Task: estimate the GW (G0W0 from PBEsol) result for Ag2TlNbO4 (I-42m).
Answer: calculated smallest direct gap 3.317 eV

Task: estimate the HSE06+D3 result for phosphorus trifluoride (Ama2) (biaxial ε∥ = -1.5%, (100) plane).
Answer: calculated smallest direct gap 7.497 eV, hole effective mass (harmonic mean over directions) 4.600 m0, energy difference ΔE with respect to the unstrained lattice 1.079 meV/atom and mean in-plane stress (negative in compression) -0.192 GPa

Task: estimate the GGA-PBEsol result for Ga4Al3P2As5 (Imm2).
Answer: calculated smallest direct gap 1.217 eV

Task: estimate the PBEsol0 result for C4H12F4O2S2Sn2 (P-1) (at 4.5 gigapascals).
Answer: calculated smallest direct gap 5.756 eV

Task: estimate the HSE06 result for PbZn2O3 (Immm).
Answer: calculated smallest direct gap 2.899 eV, hole effective mass (harmonic mean over directions) 0.717 m0, Hill-averaged shear modulus GH 49.93 GPa, aggregate Young's modulus Y (VRH) 133.4 GPa, Poisson's ratio (Voigt–Reuss–Hill average) 0.336 and speed of sound (longitudinal, polycrystalline) 4.886 km/s

Q: What does HSE06 give for anti-La2O3-type magnesium nitride?
A: The calculated smallest direct gap is 2.837 eV and the median optical transition energy is 7.771 eV.
In the lab, Mg3N2 (anti-bixbyite, Ia-3) shows a band gap of 2.8 eV.

Task: estimate the MS2 result for Cd2Si2SbPAs2 (C2).
Answer: calculated smallest direct gap 0.963 eV

Task: estimate the HSE06+D3 result for thiophosphoryl fluoride (Pmn2_1) (at 2 gigapascals).
Answer: calculated smallest direct gap 6.203 eV and hole effective mass (harmonic mean over directions) 1.697 m0

Task: estimate the sX-LDA result for NaLiSc2S4 (P3m1) (at 8 gigapascals).
Answer: calculated smallest direct gap 3.055 eV

Q: What does HSE06 give for In8Al2P8BiSb (Pm)?
A: The calculated smallest direct gap is 0.543 eV.

Q: What does HSE06 give for Pb3SnS4 (Pmn21)?
A: The calculated smallest direct gap is 1.429 eV.

Task: estimate the evGW0@r2SCAN result for ZnIn2GeO6 (R3) (-2.4% uniaxial strain along [0001]).
Answer: calculated smallest direct gap 3.743 eV

Task: estimate the evGW@r2SCAN result for AuScO2 (R-3m).
Answer: calculated smallest direct gap 3.660 eV

Task: estimate the PBE0 result for Ga2AlN3 (P3m1) (biaxial ε∥ = +1%, (0001) plane).
Answer: calculated smallest direct gap 4.453 eV
Measurements on Ga2AlN3 (alloy, P63mc) find a band gap of 4.09 eV (film, photoluminescence peak).

Q: What does HSE06 give for LaTiNO2 (Pmma)?
A: The calculated smallest direct gap is 1.810 eV.

Q: What does GGA-PBEsol give for Si3Ge4 (C2/m) (at 1 gigapascals)?
A: The calculated smallest direct gap is 0.888 eV.

Q: What does DD-RSH-CAM give for Cs3RhF6 (C2/m)?
A: The calculated smallest direct gap is 9.057 eV.

Q: What does GFN1-xTB (tight binding) give for Mo3PtS7Te (Pm) (under uniaxial strain of +2.4% in the [100] direction) (remark: doubtful: it relaxed to a cell whose proportions differ from the given one's by over 8%)?
A: The calculated smallest direct gap is 0.598 eV.

Task: estimate the HSE06 result for SrCdF4 (I4_1/a).
Answer: calculated smallest direct gap 6.566 eV

Task: estimate the DSH+SOC result for C4H4Cl2HgN2O (P2_1/c).
Answer: calculated smallest direct gap 6.083 eV

Task: estimate the LDA result for Mo3S4Se2 (Cm) (-1.5% biaxial strain in the (001) plane).
Answer: calculated smallest direct gap 1.219 eV

Q: What does HSE06 give for PbCdSe2 (P3m1) (at 6 gigapascals)?
A: The calculated smallest direct gap is 1.547 eV and the hole effective mass (harmonic mean over directions) is 0.737 m0.

Q: What does HSEsol give for Mg2ZnHgSSe3 (Pm) (at 4 GPa)?
A: The calculated smallest direct gap is 1.920 eV.

Q: What does revTPSS give for a sheet of AgAs2BiSe6?
A: The calculated smallest direct gap is 0.933 eV.

Q: What does SCAN give for Ba2AuS2Br (R-3m)?
A: The calculated smallest direct gap is 2.954 eV.

Q: What does HSE06 give for Cs2MgSi (Cmcm)?
A: The calculated smallest direct gap is 0.756 eV and the hole effective mass (harmonic mean over directions) is 0.821 m0.

Task: estimate the GGA-PBEsol result for YbIn2O4 (C2/m) (strained +1.5% in shear between [0001] and [1-100]) (remark: doubtful: it relaxed to a cell whose proportions differ from the given one's by over 8%; 4f levels left out).
Answer: calculated smallest direct gap 0.582 eV

Q: What does HSE06+D3 give for WMo2Se4Te2 (P3m1) (+2.4% uniaxial strain along [11-20])?
A: The calculated smallest direct gap is 0.979 eV, the hole effective mass (harmonic mean over directions) is 0.637 m0, the energy difference ΔE with respect to the unstrained lattice is 6.138 meV/atom and the axial stress under uniaxial loading (tensile positive) is 3.677 GPa.

Q: What does CAM-B3LYP give for CaTiP2O8 (C2/m)?
A: The calculated smallest direct gap is 7.273 eV and the median optical transition energy is 15.66 eV.

Task: estimate the vdW-DF2 result for lead oxalate (C2/c) (biaxial ε∥ = +0.8%, (010) plane).
Answer: calculated smallest direct gap 2.986 eV

Task: estimate the HSE06+D3 result for gamma-InSe (R3m).
Answer: calculated smallest direct gap 1.220 eV
In experiments on it, the smallest direct gap is 1.35 eV (rhombohedral).

Q: What does HSE06 give for As4N6O (Pnnm)?
A: The calculated smallest direct gap is 4.136 eV.